{"compound": "phenakite-type FLiBe", "method": "HSE06", "theoretical band gap Eg [eV]": 9.99}
{"compound": "RbIn₂Br₆", "space_group": "P-4", "method": "HSE06", "theoretical minimum vertical gap between the valence and conduction bands [eV]": 3.40}
{"compound": "Ti₄AuZn₃", "space_group": "Im-3m", "method": "PBE", "ρ_calc [g/cc]": 7.52, "energy above the lowest-energy combination of other phases [meV/atom]": 83, "energy of cohesion [eV per atom]": 3.64, "Fermi-level density of states [per eV per atom]": 1.19}
{"compound": "LiGe₂N₃", "space_group": "Cmc2₁", "method": "PBE", "theoretical band gap Eg [eV]": 2.71, "experiment": "band gap 3.9 eV (powder, diffuse reflectance)"}
{"compound": "layered perovskite Sr₂VO₄", "method": "PBE", "total magnetic moment per atom [μ_B/atom]": 0.00}
{"compound": "lithium beryllium phosphate", "space_group": "I-4", "method": "PBE", "total magnetic moment per atom [μ_B/atom]": 0.00}
{"compound": "Rh₂Au₆Ga₃", "space_group": "I4/mmm", "method": "r2SCAN", "theoretical band gap Eg [eV]": 0.00}
{"compound": "Sr₂TaVO₆", "space_group": "C2/m", "system": "gap: own, wavelength: 589, thickness: 500", "method": "r²SCAN+U with independent particles and r²SCAN+U's gap", "absorption coefficient at 589 nm [per μm]": 0.04, "photovoltaic efficiency limit for an absorber thickness of 500 nm [%]": 12.5, "ε∞ (IPA)": 5.30}
{"compound": "Cs₅I₄Br", "space_group": "R-3m", "method": "a learned potential, Reuss's bound at 300 K, on a structure that the potential relaxed and DFT didn't", "Reuss bulk modulus at room temperature from a machine-learning interatomic potential [GPa]": 12.2}
{"compound": "Mg2Ni3O8", "space_group": "C2/m", "system": "no spin", "method": "r2SCAN", "ρ_calc [g/cc]": 4.68, "energy of cohesion [eV per atom]": 4.65}
{"compound": "RbMn₄AsSe₃", "space_group": "Amm2", "method": "r²SCAN+rVV10", "V/N [Å^3/atom]": 27.4}
{"compound": "TaV₄SnC₃", "space_group": "Pmn2₁", "method": "PBE", "ρ_calc [g/cc]": 8.15, "energy above the lowest-energy combination of other phases [meV/atom]": 52, "energy of cohesion [eV per atom]": 6.70, "Fermi-level density of states [per eV per atom]": 0.60}
{"compound": "Cs2NiFeO4", "space_group": "Cmc21", "method": "r²SCAN+rVV10", "formation energy [eV per atom]": -1.56}
{"compound": "Sc₂Fe₃Be", "space_group": "P6₃/mmc", "method": "r2SCAN", "largest atomic magnetic moment [Bohr magnetons]": 2.33, "Js [T]": 0.00, "abs(P(EF)) [%]": 0.0, "energetic preference for ferromagnetism over the lowest-lying alternative ordering [meV per magnetic atom]": -17}
{"compound": "LiFe₃O₅", "space_group": "P2₁", "method": "r²SCAN+U", "formation energy [eV per atom]": -1.71}
{"compound": "NiMnS2", "space_group": "P63mc", "method": "HSE06", "ρ_calc [g/cc]": 4.62}
{"compound": "Tl₃SeF", "space_group": "R3c", "method": "r2SCAN", "formation energy [eV per atom]": -0.95}
{"compound": "Li2MoO3", "space_group": "C2/m", "method": "r²SCAN+U", "theoretical band gap Eg [eV]": 1.42}
{"compound": "KNiCrF₆", "space_group": "F-43m", "method": "r²SCAN+U", "largest atomic magnetic moment [Bohr magnetons]": 2.44, "Js [T]": 0.48, "energetic preference for ferromagnetism over the lowest-lying alternative ordering [meV per magnetic atom]": 13}
{"compound": "Ba₂SiSe₄", "space_group": "P2₁/m", "method": "diffusion Monte Carlo on cohesion (with LDA's fixed nodes, against r²SCAN+rVV10)", "DMC correction to E_coh [eV per atom]": -0.13}
{"compound": "AcCu3Tc4O12", "space_group": "Im-3", "method": "r2SCAN", "largest atomic magnetic moment [Bohr magnetons]": 1.48, "Js [T]": 0.00, "abs(P(EF)) [%]": 0.0, "energetic preference for ferromagnetism over the lowest-lying alternative ordering [meV per magnetic atom]": -41}
{"compound": "Eu₅Ge₃", "space_group": "I4/mcm", "method": "PBE", "V/N [Å^3/atom]": 28.9}
{"compound": "K2AgFeF6", "space_group": "Fm-3m", "method": "r2SCAN", "largest atomic magnetic moment [Bohr magnetons]": 3.98, "Js [T]": 0.00, "energetic preference for ferromagnetism over the lowest-lying alternative ordering [meV per magnetic atom]": -10}
{"compound": "ZnMoO4", "space_group": "I41/a", "method": "r2SCAN", "formation energy [eV per atom]": -1.90, "experiment": "ZnMoO4 (P-1): formation enthalpy -1139.7 kJ/mol"}